At the GGA-PBE level, zinc-blende ZnSe (F-43m) (-4.5% biaxial strain in the (001) plane) shows a volume of 22.6 Å³ per atom. Experimentally, unstrained ZnSe (F-43m) has a volume of 22.55 Å³/atom (diffraction).
At the GGA-PBEsol level, cubic O$_3$SrTi (Pm$\bar{3}$m) (+1.5% uniaxial strain parallel to [111]) shows a volume of 12.0 Å³ per atom. Experiment gives unstrained O3SrTi (Pm-3m) a volume of 11.91 Å³/atom (diffraction).
At the GGA-PBE level, fluorite-type Al$_2$Pt (Fm$\bar{3}$m) shows a volume of 17.8 Å³ per atom. In the lab, it shows a volume of 17.20 Å³/atom (diffraction).
According to rVV10, TaWSe4 (P-6m2) has a volume of 22.1 Å³ per atom.
According to vdW-DF-cx, beta-N$_4$Si$_3$ (initial structure: P63) has a volume of 10.6 Å³ per atom. Experimentally, it has a volume of 10.39 Å³/atom (150 K, diffraction).
According to PET-OMat-S (machine-learned potential), ordered Hf$_{1.5}$Ti$_{0.5}$N (Amm2) (+2.4% uniaxial strain parallel to [001]) has a volume of 14.9 Å³ per atom.
At the EAM (force field) level, Co$_2$NiPd (P2$_1$/m) ((100)-plane biaxial strain: +1%) shows a volume of 12.3 Å³ per atom.
According to PBEsol+D3(BJ), zinc-blende OZn ((111)-plane biaxial strain: -1%) has a volume of 11.6 Å³ per atom. Measurements on unstrained OZn (P63mc) find a volume of 11.90 Å³/atom (298 K, diffraction).
At the rev-vdW-DF2 level, ordered GaSe$_{0.875}$S$_{0.125}$ (Pm) shows a volume of 24.5 Å³ per atom.
At the PET-OMat-S+D3(BJ) (machine-learned potential) level, vacancy-ordered double perovskite Rb2HfCl6 (Fm-3m) shows a volume of 28.9 Å³ per atom.
According to SevenNet-0 (machine-learned potential), ordered In$_{0.5}$GaAl$_{0.5}$O$_3$ (R3) has a volume of 10.4 Å³ per atom.
According to GGA-PBEsol, B$_6$C$_6$CeLu (R3m) has a volume of 9.4 Å³ per atom.
According to MACE-MPA-0 (machine-learned potential), O$_3$SrZr (Amm2) has a volume of 14.9 Å³ per atom. Experiment gives O3SrZr (Pnma) a volume of 13.79 Å³/atom (diffraction).
According to GGA-PBEsol, Cr$_2$HfMo$_4$Nb (P4/mmm) has a volume of 15.0 Å³ per atom.
According to MACE-MPA-0 (machine-learned potential), AlGaInP$_3$ (Imm2) ((001)-plane biaxial strain: -2%) has a volume of 22.3 Å³ per atom.
According to DFT-LDA, ordered Ba$_{0.5}$Sr$_{0.5}$WO$_4$ (I$\bar{4}$) has a volume of 14.9 Å³ per atom.
At the GGA-PBEsol level, AsGaInN (Pm) shows a volume of 19.1 Å³ per atom.
According to GGA-PBEsol, ZrSn3O6 (P4/mmm) has a volume of 13.7 Å³ per atom.
According to SevenNet-l3i5 (machine-learned potential), CdPb$_5$S$_4$Se$_2$ (C2/m) has a volume of 27.0 Å³ per atom.
According to GGA-PBEsol, rutile HfO$_2$ (starting from the Imma phase) has a volume of 12.3 Å³ per atom. As measured, HfO2 (P21/c) has a volume of 11.53 Å³/atom (diffraction).
At the CHGNet 0.3.0+D3(BJ) (machine-learned potential) level, beta-Ge$_3$N$_4$ (P6$_3$/m) ((0001)-plane biaxial strain: -3%) shows a volume of 12.1 Å³ per atom.
At the MACE-MPA-0 (machine-learned potential) level, P$_2$Zr (Pnma) (-0.5% uniaxial strain parallel to [010]) shows a volume of 16.2 Å³ per atom. Measurements on unstrained P2Zr (Pnma) find a volume of 16.69 Å³/atom (diffraction).
According to DFT-LDA, NTi has a volume of 9.1 Å³ per atom. Measurements on it find a volume of 9.51 Å³/atom (diffraction).
According to GGA-PBE, S$_2$SeZn$_3$ (P3m1) (at a pressure of 3 GPa) has a volume of 20.5 Å³ per atom.